{"compound": "CrCu₂GeSe₄", "space_group": "#121", "system": "+3% biaxial strain in the (001) plane", "method": "BLYP", "total magnetic moment per atom [μ_B/atom]": 0.50}
{"compound": "Mn₂SiGe", "space_group": "#4", "method": "r²SCAN", "total magnetic moment per atom [μ_B/atom]": 1.07, "lab value": "MnSi0.5Ge0.5 (alloy, B20 cubic chiral, P213): saturation moment per atom 0.5 μB (high-field magnetization)"}
{"compound": "FeKO₃", "space_group": "#221", "method": "LAK", "mean atomic volume [Å³/atom]": 11.4}
{"compound": "Ag₃POSe₃", "space_group": "#8", "method": "SevenNet-0 (machine-learned potential)", "B0 [GPa]": 25}
{"compound": "Ca₂Sr₂Sb₂S", "space_group": "#139", "system": "+6.75% shear strain between [001] and [110]", "method": "r²SCAN", "mh* (harmonic average over directions) [mₑ]": 0.369, "strain energy [meV per atom]": 9.378, "shear stress component [GPa]": 1.343}
{"compound": "C₁₂H₈O₄S₄", "space_group": "#20", "system": "+2.4% biaxial strain in the (001) plane", "method": "BLYP+D3", "CBM effective mass [mₑ]": 2.07}
{"compound": "Al₂FeZr₄O", "space_group": "#164", "method": "HSE06", "calculated energy band gap [eV]": 0.00}
{"compound": "Rh₄Ti₄Sb₃As", "space_group": "#215", "method": "SOGGA", "lowest Γ-point phonon frequency excluding acoustic modes (imaginary reported as negative) [1/cm]": 109.0, "E_onset (α = 10 μm⁻¹) [eV]": 1.786, "reflectance (589 nm) [%]": 62.36, "real part of the complex refractive index at 589 nm": 6.608, "optical extinction coefficient at a wavelength of 589 nm": 3.514, "real part of the complex refractive index at 193 nm": 1.583}
{"compound": "Zr6Zn7", "space_group": "R-3m", "method": "BLYP", "calculated energy band gap [eV]": 0.00}
{"compound": "Fe₂TeSe₆", "space_group": "#136", "method": "r²SCAN", "D_calc [g/cm3]": 5.646, "mean NN distance [angstrom]": 2.435, "a-axis length [angstrom]": 6.010, "c lattice constant [angstrom]": 11.61, "mean bond length between the Se site and its 3 nearest neighbours [angstrom]": 2.562}
{"compound": "Rb2LiAsF6", "space_group": "Fm-3m", "method": "PET-MAD-S 1.6+D3(BJ) (machine-learned potential)", "formation energy [eV per atom]": -2.77}
{"compound": "Cd₂Co₂AuRhTa₂", "space_group": "#115", "system": "+2% biaxial strain in the (110) plane", "method": "PBEsol", "total magnetic moment per atom [μ_B/atom]": 0.13}
{"compound": "HfMnGaC", "space_group": "P-6m2", "system": "spins ferromagnetic", "method": "RPA@PBEsol", "remark": "doubtful: it includes the strain energy of another functional's geometry", "formation energy [eV per atom]": -0.38}
{"compound": "In3BP3As", "space_group": "P3m1", "method": "PBEsol", "mean atomic volume [Å³/atom]": 22.5}
{"compound": "CaLaIrCo", "space_group": "Amm2", "method": "LDA+SOC", "mean density of states in a window of roughly ±0.2 eV centred on EF [states/eV per atom]": 0.853, "largest on-site spin moment [μB]": 0.450, "largest orbital moment magnitude on any atom [μB]": 0.048}
{"compound": "OsU₂C₂", "space_group": "#139", "system": "+1.2% biaxial strain in the (001) plane", "method": "PBEsol", "mean density of states in a window of roughly ±0.2 eV centred on EF [states/eV per atom]": 1.604, "largest on-site spin moment [μB]": 0.050, "strain energy [meV per atom]": 5.070, "mean in-plane stress σ∥ (positive = tensile) [GPa]": 4.694}